Simulation summary

AlRhBr2Cl4 (#15) was studied in r2SCAN+rVV10, where its shear modulus equals 14 GPa and its tensile modulus equals 35 GPa.
Within r2SCAN+U, Al3VO6 (R-3) is found to have a cell volume per atom of 9 A^3/atom.
Within r2SCAN, Lu6Fe4Pd5 (Cmmm) is found to have a cell volume per atom of 19 A^3/atom.
Within GW (G0W0@r2SCAN), LaLuSe3 (P21/m) (start: r²SCAN) is found to have a calculated VBM–CBM gap of 2.0 eV.
Mg2ZnTe3O12 (#12) was studied in HSE06, where its net spin moment equals 0.0 μB per atom.
Within r2SCAN, Fe2TiSi (F-43m) is found to have a cell volume per atom of 13 A^3/atom.
A neutral Ni vacancy in Ni17Al12Si20 (I-43m) (Ni-rich) was studied in r2SCAN, where its E_f equals 0.3 eV.
Cs2NaTaTe4 (C2/c) was studied in r2SCAN+rVV10, where its net spin moment equals 0.0 μB per atom.
defect chalcopyrite cobalt thiogallate was studied in r2SCAN, where its maximum magnetic moment on an individual atom equals 2.34 μB, its volume magnetization μ0M equals 0.00 T and its energy change from FM to the most stable non-FM ordering equals -9 meV per magnetic atom.
Within DD-RSH-CAM with spin-orbit coupling, W3TeF16 (P1) is found to have a calculated VBM–CBM gap of 2.6 eV.
Within HSE06 with spin-orbit coupling where it matters, averaged at 300 K, over all directions, Ag2GeBr4 (#8) is found to have a direction-averaged hole mass from HSE06 of 0.31 m0.
Within r2SCAN, a (0001)-oriented surface of Hf2Ag2N (#164) is found to have a surface energy of 0.9 J m-2.
TiPd3 (#194) was studied in r2SCAN with the RPA's correction, where its RPA-corrected mean E_vac for a set of vacancies equals 2.00 eV.
Within rev-vdW-DF2, Bi3Se4 (#166) is found to have a heat of formation of -0.3 eV atom⁻¹. As measured, it has a formation enthalpy of -0.3028 eV/atom (powder, 298 K, EMF of concentration cells).
Within r2SCAN+rVV10, niobium pentoxide (#59) is found to have a bulk modulus K of 168 GPa.
The (0001) surface of NaAl2SnP3 (R3m) was studied in r2SCAN+rVV10 (remark: may be polar), where its surface energy equals 0.7 J m-2.
Ta4C2As (#194) was studied in PBEsol, where its calculated VBM–CBM gap equals 0.0 eV.
Within r2SCAN, ScAl2BO6 (#62) is found to have a heat of formation of -3.3 eV atom⁻¹.
GeNb2Te4 (P-1) was studied in r2SCAN+rVV10, where its bulk modulus K equals 39 GPa.
Within PBEsol, a (221)-oriented surface of ZrGaAl2 (#123) is found to have a WF of 4.2 eV.
BaSrCaH2S2 (I4mm) was studied in r2SCAN, where its cell volume per atom equals 23 A^3/atom.
Au2Al3Bi (#164) was studied in r2SCAN, where its shear modulus equals 23 GPa and its tensile modulus equals 62 GPa.
A (100)-oriented surface of Zr15Ag2Hg2Sb (#84) was studied in r2SCAN+rVV10, where its WF equals 3.8 eV.
Within r2SCAN, vanadyl phosphate (#85) is found to have a ρ of 3.37 g/cm3, an energy relative to competing phases of -73 meV per atom and an atomisation energy per atom of 5.61 eV atom⁻¹.